Computed values

| Compound | Space group | Case | Functional | Result | observed |
|---|---|---|---|---|---|
| Cd3 S1 Te2 | P3m1 | - | r2SCAN's bands fitted to HSE06's (with spin-orbit coupling) | HSE06 band gap of the underlying bands, including spin–orbit coupling 0.69 eV | - |
| MnFeGa | Pnma | (010) surface | DFT-r2SCAN | specific surface energy 1.9 J m-2 | - |
| spinel CdRh$_2$O$_4$ | - | - | a thermal average over PBEsol's bands (fitted to HSE06's) | n-type conductivity effective mass from HSE06 bands 0.650 m0 | - |
| ordered CdSn$_{0.5}$Ge$_{0.5}$P$_2$ | I$\bar{4}$ | - | r2SCAN, without spin-orbit coupling, over all directions | electron effective mass m* 0.10 m0 | - |
| copper dibromide | C2/m | - | r2SCAN+rVV10 | calculated lowest direct bandgap 0.81 eV | - |
| Cu1 Pd1 S3 Sb1 | P2$_1$2$_1$2$_1$ | temperature: 300, mass of: Pd, mass: 58.7 | Boltzmann equation in r2SCAN, with Pd's mass set to 58.7 | off-diagonal share of the phonon thermal conductivity at 300 K from r2SCAN Boltzmann transport with one atomic species assigned a different mass 4.86 %; 4-phonon to total scattering rate ratio τ$_{4ph}$⁻¹/τ$_{tot}$⁻¹ for heat-carrying modes with one element's mass rescaled (phonon BTE, r2SCAN, 300 K) 7.2 %; phonon mean free path at 50% cumulative lattice thermal conductivity at 300 K (BTE, r2SCAN, one element's mass changed) 74.6 nm; lattice thermal conductivity along the a axis at 300 K from the Boltzmann transport equation in r2SCAN with the atomic mass of one element changed 2.70 W m-1 K-1; phonon thermal conductivity along the b axis at T = 300 K from r²SCAN Boltzmann transport calculations with the mass of one atomic species modified 4.34 W m-1 K-1; c-axis lattice thermal conductivity at 300 K from the Boltzmann transport equation in r2SCAN with the atomic mass of one element altered 2.55 W m-1 K-1 | - |
| B2 Nb2 Ru5 Si1 | P4/mbm | - | DFT-r2SCAN | magnetic moment per atom 0.0 μ_B/atom | - |
| Cu2 Hg1 S3 Se1 Sn1 | Cm | - | DFT-r2SCAN | theoretical density 5.84 g/cm³; E$_{hull}$ (compound itself excluded from the hull) 27 meV atom⁻¹; crystal binding energy relative to isolated atoms 3.22 eV atom⁻¹ | - |
| sudburyite (PdSb) | P63/mmc | - | isotropic Eliashberg theory in r2SCAN | r2SCAN superconducting transition temperature from isotropic Eliashberg theory 1.0 K | superconducting temperature = 1.5 K (B8_1) |
| O9 Ta3 Y1 | P2$_1$/m | start: r²SCAN, carriers: holes | G₀W₀@r2SCAN | m$_h$* (G0W0, lightest direction) 1.00 m0; G0W0 hole effective mass along the heaviest direction 9.24 m0; assured hole DOS mass m$_{dh}$ from single-shot GW 2.20 m0; p-type Fermi surface complexity factor N$_v$*K* from G0W0 1.7; assured G₀W₀ valence-band complexity factor 1.6 | - |
| antiperovskite Nd$_3$InC | - | - | DFT-r2SCAN | atomic volume 27 Å3/atom | volume = 26.01 Å³/atom (diffraction) |
| La1 Si8 Sr3 | P$\bar{4}$m2 | - | DFT-r2SCAN | bulk modulus 64 GPa | - |